Simulation summary

1. Ca2Au2SeTeF2 (P4mm, no. 99), same cell size and shape as Ca2Ag2SeTeF2: HSE06 computed lowest direct bandgap 1.087 eV
2. LaPd3Au2 (P6/mmm, no. 191): GGA-PBEsol density of states within about 0.2 eV of the Fermi energy 0.411 states/eV per atom, arithmetic mean of the Voigt and Reuss shear moduli 56.01 GPa, E_Hill 148.8 GPa, elastic constant C11 211.7 GPa, elastic constant C12 105.2 GPa, elastic constant C13 98.58 GPa
3. WGe2 (tungsten digermanide) (I4/mmm, no. 139), +0.5% [110] uniaxial strain: optB88-vdW density of states within about 0.2 eV of the Fermi energy 0.322 states/eV per atom, mean Fermi velocity ⟨v_F⟩ 4.412 10⁵ m/s, energy relative to the unstrained structure 0.424 meV per atom, uniaxial stress (tension positive) 1.606 GPa
4. NbNi2In (P4/mmm, no. 123): SevenNet-0 (machine-learned potential) elastic constant C44 36.01 GPa, ν (Hill average) 0.422
5. CdHe2SnF6 (Fm-3m, no. 225): HSE06 bulk modulus B_0 70 GPa
6. scheelite-type lutetium vanadate (I4_1/a, no. 88): PET-OMAD-S (machine-learned potential) volume 11 Å³ per atom [experimental value: LuVO4 (I41/amd): volume = 12.80 Å³/atom (298 K, diffraction)]
7. KNaCa2Cl2Br4 (Amm2, no. 38): LDA volume 27 Å³ per atom
8. Y2FeZnC (P4/mmm, no. 123), +1.2% [110] uniaxial strain: HSE12s (remark: without LO-TO splitting) highest optical phonon frequency at Γ 700 cm⁻¹